Computed values

Calculations on ZrTi2WC4 in C2/m with PBEsol+DMFT yield a largest lasting moment of a d shell in the paramagnet of 0.043 μB, a largest instantaneous moment of a d shell of 1.497 μB and a mass enhancement of the quasiparticles of 1.032.

Calculations on HfTa2C in Cmmm (+1% strain applied along the [100] axis) with r²SCAN yield a density of states within about 0.2 eV of the Fermi level of 0.482 states/eV per atom, a mean Fermi velocity of 4.654 10⁵ m/s, an energy relative to the unstrained cell of 1.481 meV/atom and a uniaxial stress, positive in tension of 3.061 GPa.

With HISS, we obtain for TiNbRh6In4 in Pmmm a density of states within about 0.4 eV of the Fermi level of 0.386 states/eV per atom.

Measurements on SrLiAs (Pnma) find a volume of 23.13 Å³/atom (295 K, diffraction). Calculations on SrLiAs in P63/mmc with DFT-LDA yield a volume of 22.3 Å³ per atom.

Calculations on Cd3Zn3S2Te4 in P3m1 with Stillinger-Weber (force field) (remark: without LO-TO splitting) yield a top optical phonon of 390 cm⁻¹.

Calculations on CaMgPH in P63mc with MACE-MPA-0 (machine-learned potential) (remark: without LO-TO splitting) yield a top optical phonon of 1208 cm⁻¹.

With PET-OMAD-S (machine-learned potential), we obtain for Ta3Cu2Al4 in C2/m a bulk modulus of 153 GPa.

With r²SCAN, we obtain for Mn4HgO5 in I4/m (spins alternating (001) planes) a net moment of 0.00 μB per atom.

Experiment gives unstrained KCu4S3 (P4/mmm) a band gap of 0 eV (metallic, no gap). With HSE, we obtain for KCu4S3 in P4/mmm (biaxially strained by -2% in the (001) plane) a calculated band gap of 0.00 eV.

With PET-OMat-S (machine-learned potential), we obtain for Y2MoO6 in Ccce (remark: without LO-TO splitting) a top optical phonon of 797 cm⁻¹.

Calculations on TaSn2S2Se4 in Cm with r2SCAN+D3(BJ) yield a density of states within about 0.2 eV of the Fermi level of 0.204 states/eV per atom, a shear modulus (Hill average) of 18.70 GPa, a Young's modulus (Hill average) of 47.19 GPa and a Poisson's ratio (Hill average) of 0.262.

Calculations on ZrPd2CoSi4 in Pm with GGA-PBEsol yield an energy of formation of -0.61 eV per atom.